Within DFT-LDA, zirconium ditelluride [P3̄m1, trigonal] is found to have an atomic volume of 28.5 Å³ per atom.
Within DFT-LDA, a V_{Al}⁰ center (site 3 of 5) in ordered AlP₀.₂As₀.₈ [Cm, monoclinic] (cell size N_atoms = 30) (remark: doubtful) is found to have a total spin magnetic moment of the cell of 0.996 μ_B.
hafnium oxide [P3̄m1, trigonal] was studied in DFT-LDA, where its atomic volume equals 13.4 Å³ per atom. When HfO2 (P21/c) is measured, the volume is 11.53 Å³/atom (diffraction).
Within r2SCAN meta-GGA, a Bi_{Ge} center (site 1 of 3) in PdPtGe [P1, triclinic] (1 in every 9 substituted) is found to have a density of states N(E) averaged over approximately E_F ± 0.4 eV of 0.207 states/eV per atom.
Within DFT-LDA, an Al_{Sc}⁰ center (site 3 of 3) in ordered Sc₀.₆In₀.₂Al₀.₂N [R3m, rhombohedral] (vs. pure elements, 30 atoms/cell) is found to have a ΔE_f of 2.21 eV.
A V_{Ag}⁰ center in Cu₃AgBr₄ [P4̄2m, tetragonal] (-2% biaxial strain in the (001) plane of the ordered structure, 32-atom supercell) was studied in DFT (PBE), where its average outward movement of the atoms coordinating the defect site equals -0.185 Å and its largest displacement of a host atom equals 0.185 Å.
Within PBE0@PBE, SnSi₂Ge₃ [Imm2, orthorhombic] is found to have a calculated bandgap energy of 1.47 eV.
A C_{N} center in AlBNP [P6̄m2, hexagonal] (1 in every 12 substituted) was studied in PBE+D3(BJ), where its total spin magnetic moment of the cell equals 1 μ_B and its largest on-site spin moment equals 0.372 μ_B.
The (010) surface of W2MoSi6 [Fmmm] (7.9 Å film) was studied in r2SCAN meta-GGA, where its calculated bandgap energy equals 0.00 eV.
BiPd(112̄0) surface [P6₃/mmc, hexagonal] (10.7 Å slab) was studied in DFT (PBEsol), where its vacuum work function equals 4.36 eV.
The (110) surface of rock-salt SrO [Fm-3m] (9.1 Å film) was studied in DFT-LDA (remark: doubtful: it includes the strain energy of another functional's geometry), where its surface energy equals 1.42 J/m2.
A (110) surface slab of HfCd (~9 Å thick ({100} of the parent cubic lattice), outermost Cd replaced by Tl) was studied in DFT (PBE), where its calculated bandgap energy equals 0.00 eV.
Within DFT (PBEsol), an Inᵢ⁰ center in ordered In₀.₅Ga₀.₃₇₅Al₀.₁₂₅N [P3m1, trigonal] (cell size N_atoms = 48) (remark: doubtful: the cell, or its vacuum, may be too small for this result) is found to have a total spin magnetic moment of the cell of 0.250 μ_B and a largest on-site spin moment of 0.033 μ_B.
A V_{W}⁰ center (site 2 of 3) in WSiC₂ [P3m1, trigonal] (vs. pure elements, 48 atoms/cell) was studied in DFT (PBE) (remark: doubtful: the cell isn't fully relaxed), where its ΔE_f equals 2.53 eV.
The (10-10) surface of ScHf5 [P-62m] (9.5 Å film) was studied in DFT (PBEsol), where its vacuum work function equals 3.29 eV.
A V_{O}⁰ center in calcite calcium carbonate (vs. pure elements, 40 atoms/cell) was studied in r2SCAN+rVV10 (remark: doubtful: it includes the strain energy of another functional's geometry), where its ΔE_f equals 5.11 eV.
Within r2SCAN meta-GGA, a Bi_{W} center (next to 2 Ta and 6 W) in ordered TaW₁.₅Mo₀.₅ [Cmm2, orthorhombic] (16.7% Bi-doped) is found to have a density of states N(E) averaged over approximately E_F ± 0.4 eV of 0.611 states/eV per atom.
TiNiGe₂(110) surface [Pmn2₁, orthorhombic] (9.8 Å slab) was studied in DFT-LDA, where its density of states N(E) averaged over approximately E_F ± 0.2 eV equals 0.656 states/eV per atom.
Mg₂PtSi [P6₃/mmc, hexagonal] was studied in DFT (PBE), where its density of states N(E) averaged over approximately E_F ± 0.2 eV equals 0.221 states/eV per atom.
Within DFT (PBE), TaNbO₃ [Cm, monoclinic] is found to have a density of states N(E) averaged over approximately E_F ± 0.4 eV of 0.229 states/eV per atom.
Cu3N [Pm-3m] was studied in DFT (PBE), where its calculated E_LUMO − E_HOMO equals 0.143 eV.
Within DFT (PBE), a V_{Cd}⁰ center (next to 4 S) in ordered Zn₀.₄Cd₀.₆S₀.₈Te₀.₂ [I4̄m2, tetragonal] (cell size N_atoms = 30) (remark: doubtful) is found to have a total spin magnetic moment of the cell of 0.000 μ_B.
InGa₂As₃(112̄0) surface [P3m1, trigonal] (4.2 Å slab) was studied in MACE-MPA-0 (machine-learned potential), where its surface energy equals 0.45 J/m2.
A Hᵢ⁰ center in ordered Zn₀.₂₅Cd₀.₇₅Te [P4̄3m, cubic] (vs. pure elements, 32 atoms/cell) was studied in DFT-LDA (remark: doubtful), where its ΔE_f equals 1.67 eV.